C2H5Li2NO6S (Pna21): calculated and measured properties

Volume: experiment: 9.25 Å³/atom (293 K, diffraction) | calculated: r2SCAN+rVV10 8.91 Å³/atom